Computed values

## Hg3PtSe3Te [#123]
RPBE results
volume: 25.1 Å³/atom

## gamma-GaSe [R3m]
PBE+D3(BJ) results
volume: 24.4 Å³/atom
measured: GaSe (P63/mmc): volume = 24.24 Å³/atom (diffraction)

## NaTaO3 (sodium tantalum oxide) [#38]
SevenNet-l3i5 (machine-learned potential) results
volume: 12.7 Å³/atom
measured: NaTaO3 (Pnma): volume = 12.54 Å³/atom (diffraction)

## 1T-TiTe2 [P-3m1]
r²SCAN+rVV10 results
volume: 27.4 Å³/atom
measured: volume = 26.76 Å³/atom (diffraction)

## HfTiO4 [I-4m2]
PBE+U results
volume: 13.2 Å³/atom

## Li2AuCl3 (lithium gold chloride) [#164]
PBE+D3 results
volume: 18.3 Å³/atom

## Sr2TiNbO6 [P4/mmm]
PET-OMat-S (machine-learned potential) results
volume: 13.0 Å³/atom

## Heusler AlCu2Zr [#225]
WC results
volume: 14.8 Å³/atom

## TaNbV2O10 (tantalum niobium vanadium oxide) [#6], +1% biaxial strain in the (100) plane
DFT (PBE) results
volume: 16.4 Å³/atom

## RhCuSbAs [P3m1]
PET-OMat-S (machine-learned potential) results
volume: 18.2 Å³/atom

## tetragonal Si2W
DFT (PBE) results
volume: 13.7 Å³/atom
measured: volume = 13.48 Å³/atom (diffraction)

## intermetallic WMoAl10 [#149]
DFT (PBE) results
volume: 15.4 Å³/atom

## Pb3Sn2MgS6 (lead tin magnesium sulfide) [#99], at 0.5 GPa
DFT (PBEsol) results
volume: 23.8 Å³/atom

## tetragonal O2Zr, at 6 GPa
rigid-ion Morse (force field) results
remark: doubtful: this method may have relaxed the cell to another structure than the given one
volume: 10.8 Å³/atom
measured: O2Zr (P42/nmc) at ambient pressure: volume = 11.13 Å³/atom (diffraction)

## Cd4SeTe5Zn2 [#25], +0.8% biaxial strain in the (010) plane
r2SCAN meta-GGA results
volume: 32.1 Å³/atom

## As2Ga4PSb [#121]
PBE+D3 results
volume: 24.1 Å³/atom

## LiGaHf2O6 [P4/mmm]
DFT (PBE) results
volume: 13.6 Å³/atom

## Lu2NiAlO6 (lutetium nickel aluminum oxide) [#123], at 4.5 GPa
PET-OMat-S (machine-learned potential) results
volume: 9.9 Å³/atom

## Ge2SiSn [#115]
DFT-LDA results
volume: 24.5 Å³/atom

## TaNbC2 (tantalum niobium carbide) [#156]
DFT (PBEsol) results
volume: 11.0 Å³/atom

## 2H-AuAlO2 [P63/mmc]
DFT (PBEsol) results
volume: 11.1 Å³/atom

## AlTaO4 [I-4m2]
DFT (PBE) results
volume: 11.8 Å³/atom
measured: AlTaO4 (C2/m): volume = 11.73 Å³/atom (diffraction)

## Hf2Sn2S7Te [Cm], at 2 GPa
rev-vdW-DF2 results
volume: 23.5 Å³/atom

## Cd2ZnSSe2 [Cm], +1% biaxial strain in the (100) plane
DFT (PBEsol) results
volume: 25.2 Å³/atom